(10-11)-oriented HfPbO<sub>3</sub> surface (#148), film thickness 13.9 Å | HISS | EA: 2.31 eV
(110)-oriented SnSeTe surface (#12), film thickness 3.8 Å | HSE06 (remark: doubtful: this k-mesh is coarse for a metal) | EA: 4.45 eV
In2Ga2AlSb5 (I-4m2), (100) surface, 8.9 Å film | PBEsol | EA: 4.01 eV
CsGeSbBr6 (P312), (11-20) surface, 7.2 Å film | PBEsol | EA: 3.50 eV
BaSeS (#63), 2D form, 1L | optB86b-vdW | EA: 3.41 eV
(010)-oriented Sn<sub>2</sub>PbTe<sub>3</sub> surface (#71), film thickness 15.9 Å | HSE06 | EA: 3.61 eV
(010)-oriented Zn<sub>4</sub>MgO<sub>5</sub> surface (#71), film thickness 6.4 Å | PBEsol | EA: 3.87 eV; vs experiment: Zn0.8Mg0.2O (P63mc): electron affinity 3.7 eV (film, UPS and UV-vis Tauc gap)
Pt<sub>2</sub>SSe<sub>3</sub> (#8), 2D form, 1L | LDA (remark: doubtful) | EA: 4.78 eV
Zn4STe3 (I-42m), (100) surface, 11.8 Å film | r2SCAN | EA: 3.54 eV
(11-20)-oriented Zr<sub>2</sub>HfS<sub>6</sub> surface (#164), film thickness 9.4 Å | r2SCAN | EA: 4.88 eV
(100)-oriented CrGeO<sub>4</sub> surface (#109), film thickness 9.3 Å | HSE06 (remark: doubtful) | EA: 6.42 eV
(10-11)-oriented Be<sub>2</sub>MgP<sub>2</sub> surface (#164), film thickness 14.0 Å | PBEsol+D3(BJ) | EA: 3.34 eV